- Al$_{3}$Pb (Pm-3m, no. 221): r²SCAN+rVV10 (remark: doubtful) electronic DOS in a window of about ±0.4 eV centered on the Fermi energy 0.463 states/eV per atom
- TaCu$_{2}$ (Immm, no. 71): PBEsol lowest zone-center optical phonon frequency (negative if imaginary) 116.2 cm^-1
- ordered HgS$_{0.5}$Se$_{0.25}$Te$_{0.25}$ (Cm, no. 8): r2SCAN (remark: without LO-TO splitting) top zone-centre optical mode 317 cm^-1
- ordered Sn$_{0.25}$Ge$_{0.75}$Se$_{0.5}$S$_{0.25}$Te$_{0.25}$ (Pm, no. 6): rVV10 E$_{form}$ -0.3 eV/atom
- CuIn2 (I4/mcm), on the lattice of AuIn2: r2SCAN mean nearest-neighbor separation 2.899 Å, average of the 10 shortest interatomic distances from the Cu site 2.900 Å
- Cu$_{2}$GeTe$_{3}$ (Imm2, no. 44), biaxial ε$_{∥}$ = -1%, (010) plane: r2SCAN electronic DOS in a window of about ±0.2 eV centered on the Fermi energy 0.142 states/eV per atom, energy relative to the unstrained structure 1.803 meV/atom, half-trace of the in-plane stress tensor (compression negative) -1.104 GPa
- ordered Sr$_{0.5}$Ca$_{0.5}$ZrN$_{2}$ (P4mm, no. 99): r²SCAN0 calculated electronic band gap 3.5 eV
- MgO (P4$_{2}$/mnm, no. 136): LDA atomic volume 12 Å³/atom [experimental value: MgO (Fm-3m): volume 9.31 Å³/atom (296 K, diffraction)]
- HfLiNi (I4mm, no. 107): r2SCAN E$_{form}$ 0.0 eV/atom
- CdHg$_{2}$Se$_{2}$Te (Imm2, no. 44): PBEsol polycrystalline shear modulus in the Voigt-Reuss-Hill approximation 14.28 GPa, Young's modulus (Voigt–Reuss–Hill average) 38.97 GPa, VRH Poisson's ratio 0.364, polycrystalline longitudinal elastic wave velocity v$_{l}$ 3.034 km/s, polycrystalline shear wave velocity 1.403 km/s, Θ$_{D}$ (elastic) 150.6 K
- NaAuC2 (P4/mmm): DSH calculated electronic band gap 2.8 eV
- In$_{2}$AlP$_{2}$As (I-4m2, no. 119), with the lattice vectors of Ga$_{2}$AlP$_{2}$As: r2SCAN calculated electronic band gap 1.5 eV
- HgGa2PbBr4 (C2/m): PBEsol harmonic average of the effective mass of holes over crystal directions 0.361 m₀, polycrystalline shear modulus in the Voigt-Reuss-Hill approximation 8.03 GPa, Young's modulus (Voigt–Reuss–Hill average) 21.44 GPa, VRH Poisson's ratio 0.336, polycrystalline longitudinal elastic wave velocity v$_{l}$ 2.288 km/s
- AlNiF$_{6}$ (R-3, no. 148): r2SCAN (remark: doubtful: two programs disagree under PBEsol) magnetization M 0.4 Bohr magnetons per atom
- Cd2Zn5S5Te2 (R3m): r2SCAN cell length a 4.058 Å, cell parameter along the c axis 69.82 Å, D$_{calc}$ 4.839 g/cm3, mean nearest-neighbor separation 2.430 Å
- LiZnNO4 (I-4): PBEsol electron effective mass m* 0.59 m₀